Calculated properties

LaTa3O9 [P63/m] by HSE06 → calculated E_g 5.5 eV; vs lab value: LaTa3O9 (perovskite): band gap 3.87 eV
Cs1 O5 Sc3 [P2₁/m, no. 11] by r2SCAN → shear modulus G 35 GPa, Young's modulus 91 GPa
Ba1 Nb3 Te3 [P6₃/m, no. 176] by r2SCAN+rVV10 → V/N 28 Å³/atom
(010)-oriented Al1 Os1 Ru6 Ti6 surface [C2/m, no. 12] by r2SCAN → surface energy 2.9 J/m²
zinc(II) oxide [Immm, no. 71] by r2SCAN → hydrogenic acceptor level depth E_A − E_V 153.0 meV, a_B* of a hydrogen-like acceptor 2.8 Å, E_b (hydrogenic donor) 9.2 meV, donor Bohr radius 41.0 Å, static dielectric constant for point-charge screening 19.5
Zn5Sn3P6Te2 [I-43m] by r2SCAN → bulk modulus K 67 GPa
(100)-oriented ordered In₀.₂Ga₀.₈Sb surface [Cmc2₁, no. 36] by r2SCAN → surface energy 0.5 J/m²
AlPoI [Pnma] by r2SCAN+rVV10 → V/N 37 Å³/atom
C3 Hf1 Zr2 [P3̄m1, no. 164] by r2SCAN → bulk modulus K 235 GPa
Ir3 O14 Pb4 Pt1 [R3̄m, no. 166] by r2SCAN → V/N 12 Å³/atom
Pt1 Sr1 [Fm3̄m, no. 225] by r2SCAN → ΔE_f -0.7 eV/atom
rock-salt ScS [Fm-3m], compare: structure by LDA → LDA equilibrium volume 16.56 Å³/atom, LDA formation energy -2.104 eV/atom; vs lab value: volume 17.23 Å³/atom (diffraction), formation enthalpy -413 kJ/mol (NaCl type, 298 K)
tricalcium divanadate [Fddd, no. 70] by r2SCAN → mass per unit volume 3.28 g/cm³, formation energy ΔE_cp relative to the most competing phases -17 meV atom⁻¹, cohesive energy per atom 6.04 eV/atom; vs lab value: Ca3V2O8 (II, trigonal, R3c): density 3.177 g/cm³ (X-ray)
Mn2FeAu2 [I4/mmm] by r2SCAN → ΔE_f -0.1 eV/atom
Ge3 Ho3 Pd2 [Cmcm, no. 63] by r2SCAN → mass per unit volume 9.60 g/cm³, formation energy ΔE_cp relative to the most competing phases 7 meV atom⁻¹, density of states at the Fermi energy 0.27 per eV per atom
Mo1 O9 W2 [P1̄, no. 2] by r2SCAN+U (remark: with most of the surface rearranged) → surface energy weighted by Wulff facet area fractions 0.42 J/m², Wulff area fraction of the main facet family 30 %, flatness of the equilibrium crystal habit 1.24, elongation of the Wulff shape 1.35, sphericity of the Wulff shape 0.84, E_form (5 nm NP) -2.022 eV/atom
N3 O6 Sc7 [P3̄1m, no. 162] by HSE06 → calculated E_g 3.0 eV
NaPt8Si6 [P4/mmm] by r2SCAN → calculated E_g 0.0 eV
Cl1 P1 Si1 [P6₃, no. 173] by r2SCAN → ΔE_f -0.7 eV/atom
CoO2 [R-3m] by r2SCAN+U+rVV10 → V/N 10 Å³/atom; vs lab value: CoO2 (Cm): volume 10.12 Å³/atom (diffraction)
Ba3Pd2Te [Cmmm] by r2SCAN+rVV10 → shear modulus G 14 GPa, Young's modulus 35 GPa
(001)-oriented Au2 Hf2 Os2 Ti1 surface [I4/mmm, no. 139] by r2SCAN → surface energy 0.9 J/m²
(21̄1̄2)-oriented B6 Ba17 Hg1 O18 Sb6 surface [P31m, no. 157] by r2SCAN (remark: may be polar) → surface energy 0.6 J/m²
Al4 Ca1 N6 Si1 [P2₁, no. 4] by r2SCAN → V/N 11 Å³/atom